Formula & Symmetry & System & measured & Functional & Remark & Result \\
\hline
Be$_2$Ge & Fm$\bar{3}$m & +2.25% biaxial strain in the (110) plane & - & GGA-PBEsol & - & volume 13 Å³ per atom \\
Mn$_6$O$_{12}$TlV & C2/m & - & - & PBE+U & - & volume 11 Å³ per atom \\
B$_2$Br$_8$Mg & P$\bar{3}$m1 & - & - & DFT-LDA & - & hole mass (harmonic mean over directions) 2.922 m_e \\
AlHf$_3$Si$_3$V & Pm & - & - & DFT-LDA & - & formation energy -0.7 eV per atom \\
AuInSb$_2$ & P3m1 & - & - & MACE-MPA-0 (machine-learned potential) & - & volume 33 Å³ per atom \\
MoNi & P$\bar{6}$m2 & on the lattice of NiFe & - & GGA-PBEsol & - & mean Fermi velocity 6.048 10⁵ m/s; largest spin moment on one atom 0.000 μB \\
TaO2F & P4/mmm & - & TaO2F (Pm-3m): optical gap 4.1 eV (powder, diffuse reflectance) & GW (G0W0 from PBE) & - & calculated band gap 2.9 eV \\
Fe$_4$MnPd$_2$Pt & Pmmm & - & - & MACE-MPA-0 (machine-learned potential) & - & shear modulus (Hill average) 69.34 GPa; Young's modulus (Hill average) 180.9 GPa \\
SSeW & P3m1 & - & - & GGA-PBE & doubtful: it includes the strain energy of another functional's geometry & formation energy -0.7 eV per atom \\
ClNdO$_4$Y$_2$ & P4/mmm & - & - & SevenNet-0 (machine-learned potential) & - & lowest optical phonon at the zone centre (negative if imaginary) -80.87 cm⁻¹ \\
Ge$_2$P$_2$Te$_5$ & P$\bar{3}$m1 & - & - & rev-vdW-DF2 & - & volume 26 Å³ per atom \\
rock-salt caesium chloride & Fm$\bar{3}$m & - & CsCl (Pm-3m): band gap 8.3 eV & HSEsol & - & calculated band gap 6.0 eV \\
manganese disulphide & Pa$\bar{3}$ & -0.75% uniaxial strain along [111] & - & MACE-MPA-0 (machine-learned potential) & - & energy relative to the unstrained cell 0.441 meV/atom; uniaxial stress, positive in tension -1.372 GPa \\
Cu$_2$Li & P$\bar{3}$m1 & on the lattice of LiAg2 & - & r²SCAN & - & density of states within about 0.2 eV of the Fermi level 0.344 states/eV per atom; mean Fermi velocity 9.320 10⁵ m/s \\
AuO$_2$Sc & P6$_3$/mmc & on the lattice of AuInO2 & - & GGA-PBEsol & - & mean distance to the nearest neighbour 2.097 Å; mean distance from the Sc site to its 6 nearest neighbours 2.163 Å \\
AsO$_6$PbSb & P$\bar{3}$1c & +2.4% biaxial strain in the (0001) plane, other dimensions held & - & r2SCAN+rVV10 & doubtful: it includes the strain energy of another functional's geometry & energy relative to the unstrained cell 28.93 meV/atom \\
Al$_4$As$_3$P & Pmm2 & - & - & GGA-PBE & - & mean electron effective mass 0.31 electron masses \\
Ga2AlAs2Sb & I-4m2 & - & - & PET-MAD-S 1.6 (machine-learned potential) & - & bulk modulus 62 GPa \\
RhAgCu & P3m1 & - & - & GGA-PBEsol & - & density of states within about 0.2 eV of the Fermi level 0.879 states/eV per atom \\
C$_2$HfSi & P6$_3$mc & +1.5% biaxial strain in the (0001) plane & - & DFT-LDA & - & energy relative to the unstrained cell 6.059 meV/atom; mean in-plane stress, positive in tension 5.012 GPa \\
SSe$_3$Ti$_2$ & - & nanosheet, +3% biaxial strain in its plane & - & GFN1-xTB (tight binding) & - & energy relative to the unstrained cell 10.89 meV/atom; mean in-plane stress, positive in tension 1.704 N/m \\
MoS$_8$TaW$_2$ & P$\bar{6}$m2 & +1% biaxial strain in the (0001) plane & - & GFN1-xTB (tight binding) & - & volume 17 Å³ per atom \\
AgCu3O2 & R-3m & - & - & PBE0 & - & calculated smallest direct gap 2.721 eV \\
Sn2GeSe6 & - & sheet, +6% biaxial strain in its plane & - & DFT-LDA & without LO-TO splitting & highest zone-center phonon frequency 251 cm⁻¹ \\
Al$_7$AsP$_6$ & R3m & - & - & GGA-PBEsol & - & formation energy -0.6 eV per atom \\
rutile SnO2 & P42/mnm & - & volume 11.91 Å³/atom (diffraction) & DFT-LDA & - & volume 12 Å³ per atom \\
otavite (cadmium(II) carbonate) & - & - & - & PBE0@PBE & - & calculated smallest direct gap 6.051 eV \\
NbNi$_2$Zr & Pm & - & - & AM05 & - & density of states within about 0.2 eV of the Fermi level 1.086 states/eV per atom; mean Fermi velocity 1.901 10⁵ m/s \\
F$_4$FeKNa & I4mm & +1% uniaxial strain along [001] & - & GGA-PBEsol & - & lattice constant a 4.120 Å; lattice constant c 12.22 Å; density 3.106 g/cm³; mean distance to the nearest neighbour 2.128 Å; shortest distance from K to its first shell of neighbours 2.447 Å; longest distance from K to its first shell of neighbours 2.929 Å \\
GaInSeTe & P$\bar{3}$m1 & -1% biaxial strain in the (0001) plane & - & PBE+D3(BJ) & - & lattice constant a 4.004 Å; lattice constant c 16.82 Å; density 5.562 g/cm³; mean distance to the nearest neighbour 2.630 Å; shortest distance from In to its first shell of neighbours 2.619 Å; longest distance from In to its first shell of neighbours 2.797 Å \\
N$_4$OSTi$_4$ & Cm & +3% shear strain between [100] and [010] & - & GGA-PBE & - & energy relative to the unstrained cell 0.988 meV/atom; shear stress 0.618 GPa \\
Ga$_3$NP$_2$ & Cmc2$_1$ & +0.8% uniaxial strain along [001] & - & GGA-PBEsol & - & longest distance from Ga to its first shell of neighbours 2.010 Å; mean transverse strain -0.135 % \\